{"formula": "Au2Ni8Fe", "sg": "C2/m, no. 12", "xc": "MACE-MPA-0 (machine-learned potential)", "average volume per atom [Å3/atom]": 12}
{"formula": "CsClF2", "sg": "R-3m", "xc": "HSE06", "remark": "doubtful: it relaxed to a cell whose proportions differ from the given one's by over 8%", "ΔHf [eV/atom]": -1.7}
{"formula": "Fe3Pt2Co3", "sg": "R-3m, no. 166", "xc": "PBEsol", "density of states N(E) averaged over approximately EF ± 0.2 eV [states/eV per atom]": 0.989, "spin polarization near the Fermi level [%]": -69.64, "max. atomic spin moment ms [μ_B]": 2.846}
{"formula": "Sn4S4SeTe3", "sg": "P3m1, no. 156", "case": "+2% biaxial strain in (0001), no Poisson relaxation", "xc": "HSE06+D3(BJ)", "computed band-gap energy [eV]": 0.0}
{"formula": "Zr2Si", "sg": "I4/mcm, no. 140", "case": "-1.2% strain applied along the [110] axis", "lab value": "unstrained Zr2Si (I4/mcm): volume 19.29 Å³/atom (diffraction)", "xc": "PBEsol", "average volume per atom [Å3/atom]": 19}
{"formula": "Cr2TeO6", "sg": "P4_2/mnm, no. 136", "case": "(100)-layered antiferromagnetic order", "xc": "PBEsol", "net magnetization [μB per atom]": 0.0}
{"formula": "Cs4Cu2PBi", "sg": "Amm2", "xc": "WC", "remark": "doubtful: it includes the strain energy of another functional's geometry", "ΔHf [eV/atom]": -0.3}
{"formula": "Fe3Si2", "sg": "R-3m, no. 166", "case": "under biaxial strain of -2.25% in the (0001) plane", "xc": "AM05+SOC", "net magnetization [μB per atom]": 0.9}
{"formula": "Li4Ag", "sg": "I4/m", "xc": "SOGGA", "ΔHf [eV/atom]": -0.1}
{"formula": "PdGaAu2Zr8", "sg": "P422, no. 89", "xc": "PET-OMat-S (machine-learned potential)", "average volume per atom [Å3/atom]": 21}
{"formula": "Zn2Cd2S3Se", "sg": "P3m1, no. 156", "xc": "LDA", "average volume per atom [Å3/atom]": 22}
{"formula": "SeO3", "sg": "P-42_1c, no. 114", "xc": "r²SCAN+D3(BJ)", "computed band-gap energy [eV]": 3.1}
{"formula": "GaAlCs2C4O12", "sg": "P-1, no. 2", "case": "-2% strain applied along the [100] axis", "xc": "PBEsol", "optical transition energy (median) [eV]": 12.02, "strain energy per atom [meV per atom]": 2.237, "σ (uniaxial, tension positive) [GPa]": -2.489}
{"formula": "Pt4Fe5", "sg": "I4/mmm, no. 139", "case": "(001)-layered antiferromagnetic order", "xc": "PBEsol", "density of states N(E) averaged over approximately EF ± 0.4 eV [states/eV per atom]": 1.216, "max. atomic spin moment ms [μ_B]": 2.444, "ΔE relative to the FM-initialized calculation [meV per Fe atom]": 55.57}
{"formula": "TaMn2In", "sg": "P4/mmm", "xc": "PBEsol", "remark": "doubtful", "net magnetization [μB per atom]": 0.7}
{"formula": "C12H12N2Te2", "sg": "P-1, no. 2", "case": "+1.2% strain applied along the [001] axis", "xc": "HSE06+D3(BJ)", "remark": "doubtful", "mh* (harmonic average over directions) [m_e]": 1.351}
{"formula": "In3PAs2", "sg": "Immm, no. 71", "xc": "LDA", "average volume per atom [Å3/atom]": 21}
{"formula": "PtCuAl2", "sg": "Cmme", "xc": "r²SCAN+rVV10", "density of states N(E) averaged over approximately EF ± 0.2 eV [states/eV per atom]": 0.198}
{"formula": "Co", "sg": "Cmcm, no. 63", "case": "FM ordering", "lab value": "Co (P63/mmc): saturation moment per atom 1.72 μB (single crystal, Magnetization curves down to 2.4 K)", "xc": "PBEsol", "net magnetization [μB per atom]": 1.6}
{"formula": "Y2Co5As2", "sg": "P4/mmm", "xc": "PBEsol+SOC", "net magnetization [μB per atom]": 0.1}
{"formula": "AuNi3Hf4", "sg": "Pm, no. 6", "xc": "SevenNet-l3i5 (machine-learned potential)", "ΔHf [eV/atom]": -0.5}
{"formula": "Mo2FeGaN", "sg": "P4/mmm", "xc": "PET-OMat-S (machine-learned potential)", "ΔHf [eV/atom]": -0.2}
{"formula": "hcp Ru", "sg": "P63/mmc", "case": "+2.25% shear strain between [1-100] and [0001]", "xc": "r2SCAN", "average nearest-neighbor distance [angstrom]": 2.616, "shortest Ru nearest-neighbour distance [angstrom]": 2.616, "d_max from Ru to its first coordination shell [angstrom]": 2.709}
{"formula": "CdZn2Y2", "sg": "P4/mbm, no. 127", "xc": "r2SCAN", "average volume per atom [Å3/atom]": 23}